With PBE, we obtain for Cu<sub>4</sub>HfSe<sub>8</sub>TiZn<sub>2</sub> (C2, no. 5) a volume of 23 Å³ per atom.

With PBE+D3(BJ), we obtain for 1T'-molybdenum ditelluride a volume of 24 Å³ per atom. Experiment gives MoTe2 (P63/mmc) a volume of 24.96 Å³/atom (diffraction).

Calculations on HfO<sub>8</sub>Ta<sub>3</sub> (Pmmm, no. 47) with PBEsol yield a volume of 12 Å³ per atom.

Calculations on SiTa (Fm-3m, no. 225) with PBE yield a volume of 17 Å³ per atom.